DFT results

At the r²SCAN level, tetragonal Y$_4$Rh$_3$Pt (space group #123) ((110) plane strained biaxially by +3%) shows an electronic density of states near the Fermi level (within about 0.2 eV) of 0.498 states/eV per atom and a direction-averaged in-plane stress σ$_{ip}$ (positive for tension) of 5.067 GPa.

According to HSE06+D3, β-KrF2 (space group P42/mnm) (at 2 GPa) has a cell volume per atom of 18.6 A^3/atom.

At the SCAN level, tetragonal Zn$_2$GeSiN$_4$ (space group #121) shows a m$_e$* of 0.26 m₀.

According to HSE, rhombohedral Rb$_4$TlH$_5$ (space group #166) has a computed energy gap of 1.20 eV.

According to r²SCAN, LuNbSe4 (space group C2/c) (+1% biaxial strain in the (001) plane) has an E$_{strain}$ of 1.165 meV per atom and a direction-averaged in-plane stress σ$_{ip}$ (positive for tension) of 0.882 GPa.

According to GGA-PBEsol, tetragonal Ti$_2$PtSiGe (space group #87) has a cell volume per atom of 15.0 A^3/atom.

According to TASK, C14H20CuF12N2O2 (space group P2/c) has a maximum local spin moment of 0.586 μ_B.

Experiment gives unstrained ZnS (phase not stated) a band gap of 3.8 eV (298 K). According to GLLB-SC, hexagonal zinc(II) sulfide (space group #186) (uniaxial strain ∥ [11$\bar{2}$0]: +1.2%) has a computed energy gap of 3.59 eV.

According to r²SCAN0, Ag2ZnSnS4 (space group I-42m) (at 1.5 GPa) has a computed energy gap of 2.35 eV.

According to revTPSS, YVSe4 (space group I41/a) has a m$_e$* of 1.35 m₀.

At the WC level, RbGeCl3 (space group Cmcm) shows a m$_e$* of 0.55 m₀.

According to r²SCAN+D3(BJ), tetragonal CHN (pressurized to 1 GPa) has a min. optical phonon freq. at Γ (imag. as negative) of 245.0 cm⁻¹.

According to r²SCAN, Sr5N2Se2 (space group C2/m) (at 8 GPa) has a computed lowest direct bandgap of 1.701 eV.

At the GGA-PBEsol level, tetragonal ScNiNS (space group #123) shows a R(589 nm) of 41.62 %, an index of refraction at 589 nm of 1.497, an imaginary part of the refractive index at 589 nm of 2.006, an index of refraction at 193 nm of 1.726 and an imaginary part of the refractive index at 193 nm of 1.558.

At the OFR2 level, cubic La$_2$SbSe (space group #227) (+2.4% biaxial (001) strain at constant perpendicular cell length) (remark: doubtful: differences from other cells or methods may come from unequal k-meshes, smearings or other settings) shows an electronic density of states near the Fermi level (within about 0.4 eV) of 0.511 states/eV per atom.

According to HSE, Ta3NbO10 (space group Cm) has a computed lowest direct bandgap of 3.363 eV.

At the PBEsol+SOC level, cubic Sr$_2$RuAlO$_6$ (space group #225) (remark: not the ground state) shows a magnetic moment of 0.25 μ_B/atom.

At the evGW@r²SCAN level, orthorhombic zinc metagermanate (space group #38) shows a computed lowest direct bandgap of 4.939 eV.

At the LDA level, monoclinic La$_4$SnPTe$_2$ (space group #10) shows a computed energy gap of 0.00 eV.

According to r²SCAN, monoclinic HfZr$_2$PdNi$_3$As$_4$ (space group #6) has an E$_f$ of -0.86 eV/atom.

At the r²SCAN+SOC level, PtPd2Au (space group P4/mmm) (+3% biaxial strain in the (001) plane) shows a cell volume per atom of 15.8 A^3/atom.

Experimentally, CuBS2 (I-42d) has an optical gap of 3.61 eV (at an unstated temperature, by diffuse reflectance, on a powder). According to r²SCAN, monoclinic CuBS$_2$ (space group #4) (uniaxial strain ∥ [001]: +0.75%) has a computed lowest direct bandgap of 1.300 eV.

According to r²SCAN, monoclinic Hf$_4$Zn$_2$Cd$_5$ (space group #10) (keeping the Hf$_4$Zn$_2$In$_5$ lattice) has an electronic density of states near the Fermi level (within about 0.4 eV) of 0.751 states/eV per atom.

In the lab, ZrTe3 (monoclinic ZrTe3, P21/m) shows a highest zone-centre phonon of 215 cm⁻¹ (300 K, confocal Raman). According to GGA-PBEsol, tetragonal zirconium tritelluride (space group #123) (remark: without LO-TO splitting) has a top zone-centre optical mode of 176 cm⁻¹.